First-principles data

Calculations on the (11-20) surface plane of C2 Ge2 Si3 Sn1 in #156 (film thickness 3.6 Å) with GGA-PBE yield an ionization potential of 4.67 eV. With LDA (VWN), we obtain for Mo₅Ge₃ (molybdenum germanide) in #140 a density of states within about 0.4 eV of the Fermi level of 0.686 states/eV per atom. With GGA-PBEsol, we obtain for the (110) surface of HfZrCN in P4/mmm (4.6 Å film) a density of states within about 0.2 eV of the Fermi level of 0.343 states/eV per atom. Calculations on AlB2-type niobium diboride in #191 with WC yield a density of states within about 0.2 eV of the Fermi level of 0.330 states/eV per atom and a mean Fermi velocity of 8.327 10⁵ m/s. With DFT-LDA, we obtain for In2 S1 Se2 in #8 (remark: doubtful: it includes the strain energy of another functional's geometry) a formation energy of -0.52 eV per atom. Calculations on the (001) surface plane of B31 manganese monophosphide (film thickness 5.8 Å) with GGA-PBE yield a net magnetic moment of 1.03 μB per atom. In the lab, NbSe2 (P63/mmc) shows a work function of 5.9 eV. With r²SCAN+D3(BJ)-ATM, we obtain for a sheet of NbSe2 in P63/mmc (4 layers) a work function of 5.74 eV. Measurements on bulk LiInSe2 (Pna21) find a band gap of 2.86 eV. With rev-vdW-DF2, we obtain for the (010) surface of LiInSe2 in Pna21 (8.4 Å film) a theoretical smallest direct gap of 1.840 eV.